L10 CoPt in P4/mmm by r²SCAN -> density of electronic states g(E) within roughly 0.2 eV on either side of the Fermi level 0.750 states/eV per atom, average electron speed at the Fermi level 4.625 10⁵ m/s, spin polarisation near the Fermi level -65.54 %, highest spin moment of any atom 2.189 μ_B; vs lab value: ordered moment = 1.7 μB (for Co, on a powder)
NbReS2Se2 in R3m, +2% biaxial strain in the (0001) plane by LDA (VWN) (remark: doubtful: the average over energy may be far from the value at the Fermi level itself, and can even change the other way) -> density of electronic states g(E) within roughly 0.2 eV on either side of the Fermi level 0.656 states/eV per atom
orthorhombic AlCd<sub>3</sub>Ni<sub>3</sub>As in No. 25, at a pressure of 2.5 GPa by GGA-PBE -> density of electronic states g(E) within roughly 0.2 eV on either side of the Fermi level 0.394 states/eV per atom
monoclinic SbGaSe<sub>2</sub>Te in No. 8, -1.5% (100) biaxial strain by PBE+D3(BJ) -> density of electronic states g(E) within roughly 0.2 eV on either side of the Fermi level 0.337 states/eV per atom, E<sub>strained</sub> − E<sub>unstrained</sub> 2.902 meV atom⁻¹, average in-plane stress (σ<sub>xx</sub> + σ<sub>yy</sub>)/2 (tensile > 0) -1.191 GPa
orthorhombic WZrGeSi<sub>3</sub> in No. 38, in the unit cell of TaWGeSi<sub>3</sub> by GGA-PBE -> density of electronic states g(E) within roughly 0.2 eV on either side of the Fermi level 0.338 states/eV per atom
rhombohedral Fe<sub>3</sub>TiO<sub>6</sub> in No. 146, +2% (0001) biaxial strain by GGA-PBE -> density of electronic states g(E) within roughly 0.2 eV on either side of the Fermi level 0.621 states/eV per atom, spin polarisation near the Fermi level -48.55 %, highest spin moment of any atom 3.651 μ_B, E<sub>strained</sub> − E<sub>unstrained</sub> 7.155 meV atom⁻¹, average in-plane stress (σ<sub>xx</sub> + σ<sub>yy</sub>)/2 (tensile > 0) 6.014 GPa
Co2FeTl in Fm-3m, lattice parameters set to Co2FeAl values by LDA (remark: doubtful) -> density of electronic states g(E) within roughly 0.2 eV on either side of the Fermi level 0.711 states/eV per atom, spin polarisation near the Fermi level -42.50 %
rhombohedral HfZrN<sub>2</sub> in No. 166 by LDA -> density of electronic states g(E) within roughly 0.2 eV on either side of the Fermi level 0.309 states/eV per atom, average electron speed at the Fermi level 8.777 10⁵ m/s
Bi2MnFeO6 in R3 by LDA -> density of electronic states g(E) within roughly 0.2 eV on either side of the Fermi level 0.400 states/eV per atom, spin polarisation near the Fermi level -98.23 %, highest spin moment of any atom 3.477 μ_B
hexagonal ReZrS<sub>2</sub>Te<sub>2</sub> in No. 187 by r²SCAN+D3(BJ) -> density of electronic states g(E) within roughly 0.2 eV on either side of the Fermi level 0.903 states/eV per atom
trigonal InBP<sub>2</sub> in No. 164, in the unit cell of ScBP<sub>2</sub> by r²SCAN+SOC -> density of electronic states g(E) within roughly 0.2 eV on either side of the Fermi level 0.332 states/eV per atom
monoclinic Ta<sub>2</sub>NbTi<sub>2</sub>C<sub>5</sub> in No. 12, +0.75% (100) biaxial strain by GGA-PBE -> density of electronic states g(E) within roughly 0.2 eV on either side of the Fermi level 0.337 states/eV per atom, E<sub>strained</sub> − E<sub>unstrained</sub> 2.042 meV atom⁻¹, average in-plane stress (σ<sub>xx</sub> + σ<sub>yy</sub>)/2 (tensile > 0) 4.510 GPa
NbSe<sub>2</sub> (niobium diselenide), isolated sheet, both in-plane lattice constants changed by +2.4% by GFN1-xTB (tight binding) -> density of electronic states g(E) within roughly 0.2 eV on either side of the Fermi level 1.609 states/eV per atom, E<sub>strained</sub> − E<sub>unstrained</sub> 6.027 meV atom⁻¹, average in-plane stress σ<sub>2D</sub> (+ tensile, − compressive) 1.298 N/m
hexagonal Cs<sub>6</sub>PAs in No. 187 by PBE+D3(BJ) (remark: doubtful) -> density of electronic states g(E) within roughly 0.2 eV on either side of the Fermi level 0.114 states/eV per atom
rhombohedral Hf<sub>2</sub>CO in No. 166 by revTPSS -> density of electronic states g(E) within roughly 0.2 eV on either side of the Fermi level 0.261 states/eV per atom, average electron speed at the Fermi level 7.307 10⁵ m/s
LuN in Fm-3m, -0.8% biaxial strain in the (001) plane by LDA -> density of electronic states g(E) within roughly 0.2 eV on either side of the Fermi level 0.054 states/eV per atom, E<sub>strained</sub> − E<sub>unstrained</sub> 2.832 meV atom⁻¹, average in-plane stress (σ<sub>xx</sub> + σ<sub>yy</sub>)/2 (tensile > 0) -4.098 GPa
Ti3IrSi4 in Pm, -2.25% uniaxial strain along [100], other dimensions held by LDA -> density of electronic states g(E) within roughly 0.2 eV on either side of the Fermi level 0.584 states/eV per atom, E<sub>strained</sub> − E<sub>unstrained</sub> 7.348 meV atom⁻¹, uniaxial stress (+ tensile, − compressive) -7.646 GPa
orthorhombic ReMo<sub>2</sub> in No. 69, +2% (001) biaxial strain by GGA-PBEsol -> density of electronic states g(E) within roughly 0.2 eV on either side of the Fermi level 0.893 states/eV per atom, average electron speed at the Fermi level 6.399 10⁵ m/s, E<sub>strained</sub> − E<sub>unstrained</sub> 17.19 meV atom⁻¹, average in-plane stress (σ<sub>xx</sub> + σ<sub>yy</sub>)/2 (tensile > 0) 9.020 GPa
tetragonal Ba<sub>2</sub>FeTaO<sub>6</sub> (barium iron tantalate) in No. 123, -3% [110] uniaxial strain by r²SCAN (remark: not the ground state) -> density of electronic states g(E) within roughly 0.2 eV on either side of the Fermi level 0.156 states/eV per atom, spin polarisation near the Fermi level -70.70 %, highest spin moment of any atom 3.974 μ_B, E<sub>strained</sub> − E<sub>unstrained</sub> 10.75 meV atom⁻¹, uniaxial stress (+ tensile, − compressive) -8.351 GPa
tetragonal Tl<sub>2</sub>SbBi in No. 123, +2% [001] uniaxial strain by GGA-PBE -> density of electronic states g(E) within roughly 0.2 eV on either side of the Fermi level 0.524 states/eV per atom, average electron speed at the Fermi level 6.465 10⁵ m/s
orthorhombic MoW in No. 74 by r²SCAN -> density of electronic states g(E) within roughly 0.2 eV on either side of the Fermi level 0.482 states/eV per atom, average electron speed at the Fermi level 7.624 10⁵ m/s
orthorhombic Co<sub>3</sub>Fe in No. 25, -1% (001) biaxial strain by rev-vdW-DF2 -> density of electronic states g(E) within roughly 0.2 eV on either side of the Fermi level 1.181 states/eV per atom, average electron speed at the Fermi level 2.182 10⁵ m/s, spin polarisation near the Fermi level -40.03 %, highest spin moment of any atom 2.310 μ_B, E<sub>strained</sub> − E<sub>unstrained</sub> 2.136 meV atom⁻¹, average in-plane stress (σ<sub>xx</sub> + σ<sub>yy</sub>)/2 (tensile > 0) -3.342 GPa
rhombohedral Hf<sub>5</sub>C<sub>2</sub>N<sub>3</sub> in No. 166, +2.4% (0001) biaxial strain by LAK -> density of electronic states g(E) within roughly 0.2 eV on either side of the Fermi level 0.217 states/eV per atom
trigonal Ge<sub>2</sub>Ga<sub>2</sub>Te<sub>5</sub> in No. 164, under biaxial strain of +3% in the (0001) plane, other dimensions fixed by rev-vdW-DF2 (remark: doubtful) -> density of electronic states g(E) within roughly 0.2 eV on either side of the Fermi level 0.372 states/eV per atom, E<sub>strained</sub> − E<sub>unstrained</sub> 13.92 meV atom⁻¹